Task: estimate the PET-OMAD-S (machine-learned potential) result for MgHgS2 [I41/amd].
Answer: shear modulus (Hill average) 34.19 GPa, Young's modulus (Hill average) 88.55 GPa, elastic constant C11 149.2 GPa, elastic constant C12 54.76 GPa, elastic constant C13 44.47 GPa and elastic constant C33 87.76 GPa

Task: estimate the rMS-RPBEl result for orthorhombic MgHg3Se3Te [Pmm2].
Answer: formation energy -0.43 eV per atom

Task: estimate the hybrid DFT (HSE06) result for KNa4Br5 [R-3m].
Answer: lowest optical phonon at the zone centre (negative if imaginary) 36.25 cm⁻¹

Task: estimate the DFT-PBEsol result for monoclinic Cd2Hg2SeS2Te [Pm] (ε_[010] = -2%, uniaxial).
Answer: lowest optical phonon at the zone centre (negative if imaginary) 15.58 cm⁻¹

Task: estimate the DFT-PBEsol result for orthorhombic ordered Mg0.75Hg0.25O [Cmmm].
Answer: elastic Debye temperature 463.2 K

Q: What does MACE-MPA-0 (machine-learned potential) give for Cs2TiTeO6 [Fm-3m]?
A: The formation energy is -1.70 eV per atom.

Task: estimate the rVV10 result for monoclinic Ba2Ca2IBr7 [Cm].
Answer: bulk modulus 14 GPa

Q: What does hybrid DFT (HSE06) give for tetragonal Rb2PoI6 [I4/m]?
A: The formation energy is -0.99 eV per atom.

Experimentally, unstrained BP (F-43m) has a volume of 11.77 Å³/atom (diffraction).
Task: estimate the hybrid DFT (HSE06) result for wurtzite BP [P63mc] (+2.25% biaxial strain in the (11-20) plane).
Answer: volume 12.1 Å³ per atom

Q: What does DFT (r2SCAN) give for KInCl3 [R3] (+0.5% biaxial strain in the (0001) plane) (remark: without LO-TO splitting)?
A: The highest zone-center phonon frequency is 259 cm⁻¹.

Q: What does PET-OMat-S (machine-learned potential) give for orthorhombic Ti5In3 [Cmmm] (remark: without LO-TO splitting)?
A: The highest zone-center phonon frequency is 242 cm⁻¹.

Task: estimate the hybrid DFT (HSE06) result for tetragonal InAl2N3 [I-4m2] (+1% (001) biaxial strain).
Answer: calculated band gap 2.93 eV

Task: estimate the DFT-PBEsol result for hexagonal BaZnGe [P63/mmc] (+1.6% (0001) biaxial strain) (remark: without LO-TO splitting).
Answer: highest zone-center phonon frequency 183 cm⁻¹

Task: estimate the HSEsol result for rhombohedral Cu2MoBr6 [R-3] (-1.2% (0001) biaxial strain).
Answer: net magnetic moment 0.22 μB per atom

Q: What does hybrid DFT (HSE06) give for BaPt3Si2 [P6/mmm] (on the lattice of BaPt3Ge2) (remark: doubtful)?
A: The density of states within about 0.2 eV of the Fermi level is 0.545 states/eV per atom.

Q: What does DFT (r2SCAN) give for orthorhombic NbRuO4 [Cmmm] (remark: doubtful: the cells may be in different spin or electronic states, so their differences needn't come from the stated change)?
A: The lowest optical phonon at the zone centre (negative if imaginary) is -177.8 cm⁻¹.